Calculated properties

O8 Si3 Sn1 in No. 65 by HSE06@PBE -> computed band gap 5.04 eV
Al1 B5 N6 in No. 155 by revPBE+D3(BJ) -> computed band gap 3.76 eV
Al1 Cu2 In1 S4 in No. 82, -2% biaxial strain in the (001) plane by PBE+D3(BJ) -> computed band gap 1.05 eV
Ruddlesden-Popper Ba2PbO4 in I4/mmm, at 5 GPa by HSE06@PBE -> computed band gap 2.47 eV; vs expt.: Ba2PbO4 (I4/mmm): optical gap = 1.45 eV (from a Tauc plot, at an unstated temperature, by diffuse reflectance, on a powder)
La3 Nb1 O7 in No. 63 by vdW-DF -> computed band gap 2.90 eV; vs expt.: La3 Nb1 O7 (phase not stated): band gap = 3.9 eV (powder)
Ag5 Cu1 In2 in No. 25 by PW91 -> computed band gap 0.00 eV
stishovite (SiO2) in P42/mnm by GW (G0W0@PBE) -> computed band gap 8.22 eV; vs expt.: optical gap = 8.75 eV (single crystal, 290 K, optical absorption threshold)
Ge1 Si1 in No. 156, -0.8% biaxial strain in the (0001) plane by LAK -> computed band gap 0.92 eV; vs expt.: Si0.5Ge0.5 (alloy, amorphous): optical gap = 1.45 eV (film, hydrogenated a-Si,Ge:H, about 50 at.% Ge, glow discharge, Tauc plot)
Mo1 Re2 Te8 W1 in No. 6, at 3 GPa by r2SCAN+rVV10 -> computed band gap 0.00 eV
Mg1 O2 Zn1 in No. 8, Cm order with 56% unlike pairs by GGA-PBEsol -> computed band gap 1.89 eV; vs expt.: Mg0.5Zn0.5O (alloy): band gap = 4.5 eV (film)
InAlP2 in R3m, on the lattice of GaAlP2 by GGA-PBEsol -> computed band gap 1.00 eV; vs expt.: In0.5Al0.5P (zincblende random alloy, F-43m): smallest direct gap = 2.6 eV (film, low-temperature optical absorption)
In2Ga3P5 in R3m by PBE+D3(BJ) -> computed band gap 0.87 eV; vs expt.: Ga0.6In0.4P (alloy, F-43m): band gap = 1.85 eV (approximate, 30-35 nm film made by In ion implantation into GaP(111) and annealing)
B2 Co1 Fe1 Pt2 in No. 42 by GGA-PBEsol -> computed band gap 0.00 eV
Ga3PAs2 in P3m1 by r2SCANh -> computed band gap 1.86 eV
Pt1 Sn3 Te8 in No. 164 by PBE+rVV10L -> computed band gap 0.00 eV
NbH5 in I4/m by r2SCAN+D3(BJ) -> computed band gap 0.00 eV
La1 O3 Sc1 in No. 156, at 4.5 GPa by HSE -> computed band gap 5.16 eV; vs expt.: La1 O3 Sc1 (Pnma) at ambient pressure: band gap = 6.0 eV (onset of optical conductivity)
Al4 Ba1 in No. 139 by PBE+SOC -> computed band gap 0.00 eV
Al4 S1 Se3 in No. 156, +2.4% biaxial strain in the (0001) plane, other dimensions held by PBE+rVV10L -> computed band gap 1.08 eV
As1 In8 N7 in No. 146 by HSE06@PBE (remark: doubtful: the step to a band edge, which was taken from another method's bands, may not hold here) -> computed band gap 0.24 eV
S3 Se1 Te1 Zn5 in No. 160 by GGA-PBE -> computed band gap 0.23 eV
O4 Ti1 Zr1 in No. 65, -0.8% biaxial strain in the (100) plane by LDA -> computed band gap 2.10 eV; vs expt.: unstrained O4 Ti1 Zr1 (alloy, Pbcn): band gap = 3.65 eV (diffuse reflectance at room temperature)
YScN2 in P4/mmm by HSE -> computed band gap 1.01 eV
C1 Mo1 N1 Zr1 in No. 123 by GGA-PBEsol -> computed band gap 0.00 eV